crystal	symmetry	case	functional	result	experiment
LaY4N5	R-3m	+1% biaxial strain in the (0001) plane	GGA-PBE	lowest optical phonon at the zone centre (negative if imaginary) 27.62 cm⁻¹	-
cubic cesium lithium molybdate	-	-	PBE+U	lowest optical phonon at the zone centre (negative if imaginary) -71.28 cm⁻¹	-
HfZrW₂Cr₂	Imm2, no. 44	-	SevenNet-0 (machine-learned potential)	lowest optical phonon at the zone centre (negative if imaginary) 64.82 cm⁻¹	-
cadmium chloride	-	two-dimensional (2D) nanosheet	GGA-PBEsol	lowest optical phonon at the zone centre (negative if imaginary) 132.5 cm⁻¹	-
SrSe₂	I4/mmm, no. 139	cell parameters taken from CaSe₂	PBE+D3(BJ)	lowest optical phonon at the zone centre (negative if imaginary) 97.95 cm⁻¹	-
CdZnO2	R3m	-	GGA-PBE	lowest optical phonon at the zone centre (negative if imaginary) 62.95 cm⁻¹	-
alpha-quartz germanium dioxide	-	-	GGA-PBE	lowest optical phonon at the zone centre (negative if imaginary) 111.5 cm⁻¹; mean electronic relative permittivity 3.125; long-wavelength refractive index (mean over directions) 1.768; birefringence (extraordinary less ordinary index) 0.031	refractive index 1.735 (quartz), size of the birefringence 0.04 (hexagonal); GeO2 (P42/mnm): electronic permittivity 4.4 (along c)
rutile-type palladium(II) fluoride	-	-	MACE-MPA-0 (machine-learned potential)	lowest optical phonon at the zone centre (negative if imaginary) 69.08 cm⁻¹	-
SiGe	Pmna, no. 53	sheared by +1.5% between the [100] and [010] axes	GFN1-xTB (tight binding)	lowest optical phonon at the zone centre (negative if imaginary) 64.33 cm⁻¹	-
ZrPtSi	Pnma, no. 62	-	PET-MAD-S 1.6 (machine-learned potential)	lowest optical phonon at the zone centre (negative if imaginary) 72.60 cm⁻¹	-
K2ClBr	R-3m	+1.5% biaxial strain in the (0001) plane	GGA-PBEsol	lowest optical phonon at the zone centre (negative if imaginary) 85.45 cm⁻¹	-
Cu₂CdZn₂O₅	R3m, no. 160	-	MACE-MPA-0 (machine-learned potential)	lowest optical phonon at the zone centre (negative if imaginary) 35.04 cm⁻¹	-
ZrVCSn	Pmm2, no. 25	-	PET-MAD-S 1.6 (machine-learned potential)	lowest optical phonon at the zone centre (negative if imaginary) -82.17 cm⁻¹	-
niobium disulfide	-	two-dimensional (2D) nanosheet	PET-MAD-S 1.6 (machine-learned potential)	lowest optical phonon at the zone centre (negative if imaginary) 225.9 cm⁻¹	-
LiCaIn₂	F-43m, no. 216	-	GGA-PBEsol	lowest optical phonon at the zone centre (negative if imaginary) 96.44 cm⁻¹	-
WTiSeTe₃	P3m1, no. 156	2 GPa	rev-vdW-DF2	lowest optical phonon at the zone centre (negative if imaginary) 27.75 cm⁻¹	-